DFT results

formula; symmetry; system; measured; method; remark; result
ErTaO4 (erbium orthotantalate); I-4m2; (100) face, 4.0 Å film; -; DFT-PBEsol; -; "mean distance to the nearest neighbour 1.955 Å; distance between the film's outermost nuclei 3.133 Å; shortest distance between two atoms 1.824 Å"
γ-CuTi-type ZrAg; -; -; -; DFT-PBEsol; -; "density of states within about 0.2 eV of the Fermi level 0.558 states/eV per atom; mean Fermi velocity 4.963 10⁵ m/s"
CdZnSnO4; Pmma; -; -; MACE-MPA-0 (machine-learned potential); -; formation energy -1.56 eV/atom
In2Ga3P2As3; Imm2; -; -; PET-OMat-S (machine-learned potential); -; formation energy -0.29 eV/atom
BiSb3Se5S; Pm; -; -; rev-vdW-DF2; -; formation energy -0.31 eV/atom
A15 Nb3Pb; Pm-3n; -; a = 5.333 Å (diffraction); DFT (r2SCAN); -; lattice constant a 5.350 Å
HfTaSe3Te; Pm; neutral vacant Se site (site 3 of 6), 24-atom cell; -; PBE+D3(BJ); -; density of states within about 0.4 eV of the Fermi level 0.458 states/eV per atom
ZnAl; R-3m; In substituting for Al, 1 in 16; -; DFT-PBE; -; density of states within about 0.4 eV of the Fermi level 0.324 states/eV per atom
ZnSiN2 (zinc silicon nitride); R3m; (11-20) face, 7.6 Å film; -; HSE06@PBE; -; computed band gap 2.49 eV
Li5Sn2; R-3m; (0001) surface, 13.2 Å film; -; DFT-PBE; -; density of states within about 0.2 eV of the Fermi level 0.505 states/eV per atom
Ta2NiS5 (tantalum nickel sulfide); Cmcm; -; -; RPBE; -; computed gap between filled and empty levels 0.000 eV
(110)-oriented zinc-blende Sn0.5Ge0.5 surface; -; 8.8 Å film, hydrogen-capped; -; DFT-PBE; -; surface energy relative to the bulk and H2 molecules 0.422 J/m²
(001)-oriented Ni3GeSi2 surface; Pmmn; 14.3 Å film; -; PW91; doubtful: it includes the strain energy of another functional's geometry; surface energy 1.22 J/m2
GeSb2Se2Te2; R3m; sheet, 1 layer; -; PET-MAD-S 1.6 (machine-learned potential); doubtful: it includes the strain energy of another functional's geometry; formation energy -0.11 eV/atom
Ge13Si3; Cm; neutral Si vacancy (site 1 of 2), 32-atom cell; -; DFT-PBEsol; -; "mean outward shift of the defect site's first shell of neighbours -0.272 Å; largest shift of a host atom 0.360 Å"
Sc3CoC4; Immm; -; -; SevenNet-0 (machine-learned potential); -; formation energy -0.54 eV/atom
Mo2S3Se; C2/m; sheet, 2 layers; -; PET-OMat-S+D3(BJ) (machine-learned potential); -; cleavage energy 0.52 J/m2
Ga2AlAsSb2; Imm2; (100) surface, 8.6 Å film; -; HSE06@PBE; -; computed band gap 1.08 eV
MgCdZn2S4; P3m1; -; -; DFT-PBE; -; mean electron effective mass 0.18 m_e
orthorhombic GeS; Pnma; sheet, 3 layers; GeS (Pnma): band gap = 1.6 eV (nanostructure, 60 layers, absorption edge); DFT (LDA); -; computed band gap 1.29 eV
In3Ga2AlSb6; P3m1; In-site Pb (site 3 of 3), 1 in 9; -; DFT-PBEsol; doubtful; substitution energy 0.85 eV
(001)-oriented Sc5N4P surface; I4/m; 4.8 Å film; -; DFT (LDA); doubtful: it includes the strain energy of another functional's geometry; surface energy 0.95 J/m2
ordered Hf0.5Ti0.5O2; P-421m; Hf-site Pd, 1 in 4; -; DFT-PBEsol; -; "lattice constant a 4.673 Å; lattice constant c 6.121 Å; mean distance from the doped site to its 6 nearest neighbours 2.006 Å; change in volume per atom -1.766 %"
Sc2InAlO6; R3; neutral Al-on-In antisite, 40-atom cell, from the pure elements; -; SevenNet-0 (machine-learned potential); -; formation energy -3.19 eV
(110)-oriented MnFeNi2 surface; Pmmm; 4.2 Å film; -; DFT-PBE; -; surface energy 1.81 J/m2
CaPbF4; P21/m; F-site O (site 1 of 4), 12.5% O; -; r2SCAN+D3(BJ); -; "net spin moment of the cell 1 μB; largest spin moment on one atom 0.340 μB"
ordered Ga0.5Al0.5N; Cm; -; -; PBE0@PBE; -; "computed widest gap near the Fermi level 4.943 eV; computed gap between filled and empty levels 4.943 eV"
ordered PtS0.5Se1.5; P3m1; neutral vacant Se site (site 1 of 3), 24-atom cell, from the pure elements; -; PET-OMAD-S (machine-learned potential); doubtful: it includes the strain energy of another functional's geometry; formation energy 2.04 eV
Ta2NbSi6; C222; -; -; DFT-PBE; -; "lattice constant a 4.807 Å; lattice constant b 8.329 Å; lattice constant c 6.599 Å; density 7.834 g/cm³; mean distance to the nearest neighbour 2.583 Å; shortest distance between two atoms 2.566 Å"
SrMgSe2; R-3m; Br substituting for Se, under -1.5% of biaxial strain in the (0001) plane ({111} on the underlying cubic axes), 12.5% Br; -; DFT-PBEsol; -; "computed widest gap near the Fermi level 2.234 eV; computed gap between filled and empty levels 0.000 eV"
(11-20)-oriented wurtzite zinc telluride surface; P63mc; 4.3 Å film; ZnTe (cubic): ionisation energy = 5.76 eV (298 K, photoelectric threshold); DFT (LDA); -; ionization energy 5.76 eV
(001)-oriented cubic columbium carbide surface; -; 6.7 Å film; NbC (Fm-3m): work function = 4.1 eV; DFT-PBE; -; work function 3.51 eV